Computed values

When cadmium diarsenide (I4_122) (biaxially strained by -1% in the (110) plane) is calculated with mBEEF, the cell volume per atom is 25 A^3/atom.
When C11H17NS3 (P1) is calculated with rVV10, the cell volume per atom is 10 A^3/atom.
When Ru2CoNiSi4 (Cmmm) (biaxially strained by +1.5% in the (010) plane) is calculated with SevenNet-0 (machine-learned potential), the cell volume per atom is 12 A^3/atom.
When TiTaMo4 (Cmmm) is calculated with DFT (PBEsol), the cell volume per atom is 16 A^3/atom.
We ran DFT (PBEsol) on PtPdNi2SiGe3 (Pm) (-0.8% axial strain in the [001] direction) and found that its cell volume per atom is 14 A^3/atom.
We ran HSE06 hybrid DFT on Cr3Nb7 (C2/m) and found that its cell volume per atom is 16 A^3/atom.
When BeHg3STe3 (Amm2) is calculated with HSE06 hybrid DFT, the cell volume per atom is 29 A^3/atom.
When Sr2MoAgO6 (C2/m) is calculated with r2SCAN meta-GGA, the cell volume per atom is 13 A^3/atom.
When L12 FePd3 (-0.8% axial strain in the [110] direction) is calculated with HSE06 hybrid DFT, the cell volume per atom is 14 A^3/atom.
When monoclinic niobium ditelluride (biaxially strained by -1.5% in the (100) plane) is calculated with PET-OMat-S (machine-learned potential), the cell volume per atom is 27 A^3/atom. In experiments on unstrained NbTe2 (C2/m), the volume is 26.20 Å³/atom (diffraction).
We ran HSE06 hybrid DFT on HgGaN3O6 (R3) and found that its cell volume per atom is 15 A^3/atom.
We ran DFT-LDA on RbHg2InTe4 (I222) and found that its cell volume per atom is 35 A^3/atom.
When SrTa4O11 (P6_322) (under 4 GPa) is calculated with PET-OMat-S (machine-learned potential), the cell volume per atom is 13 A^3/atom. In the lab, SrTa4O11 (P6322) at ambient pressure shows a volume of 13.05 Å³/atom (295 K, diffraction).
When Bi3InS6 (R3m) is calculated with r²SCAN+D3(BJ), the cell volume per atom is 25 A^3/atom.
When Ba2Sc2O5 (P4/mmm) is calculated with DFT (PBEsol), the cell volume per atom is 15 A^3/atom.
We ran r²SCAN+D3(BJ) on PdAgBr6 (C2/m) and found that its cell volume per atom is 28 A^3/atom.
When NiMn (P4/mmm) is calculated with DFT-LDA, the cell volume per atom is 10 A^3/atom. Experimentally, it has a volume of 11.89 Å³/atom (diffraction).
When FePt2Ga (I4/mmm) (-1% axial strain in the [001] direction) is calculated with PET-OMat-S (machine-learned potential), the cell volume per atom is 14 A^3/atom.
We ran SevenNet-0 (machine-learned potential) on Pd3Sn4 (C2/m) and found that its cell volume per atom is 21 A^3/atom.
When Cd3Se2Te (P-3m1) is calculated with r²SCAN+rVV10, the cell volume per atom is 24 A^3/atom.
We ran HSE06 hybrid DFT on SrCuMnGe2 (I-4m2) (+1% uniaxial strain along [001]) (remark: doubtful) and found that its cell volume per atom is 20 A^3/atom.
When CuFeCl3I (P1) is calculated with DFT (PBEsol) (remark: not the ground state), the cell volume per atom is 28 A^3/atom.
When NiCo4 (I4/mmm) is calculated with PET-OMat-S (machine-learned potential), the cell volume per atom is 11 A^3/atom.
We ran BEEF-vdW on Hf4Co3Au (Pm) and found that its cell volume per atom is 17 A^3/atom.